DFT results

Co3Ni intermetallic [Pm-3m], at p = 1.5 GPa by HISS → magnetic moment per atom 1.62 μB/atom
AuRh intermetallic [P-6m2], keeping the IrRh lattice by r2SCAN+SOC → magnetic moment per atom 0.36 μB/atom
aluminum nickel fluoride AlNiF6 [R-3] by rMS-RPBEl → magnetic moment per atom 0.12 μB/atom
fct iron platinum, keeping the RuPt lattice by WC → magnetic moment per atom 1.63 μB/atom [measured: unstrained FePt (P4/mmm): net moment 1.7 μB/atom]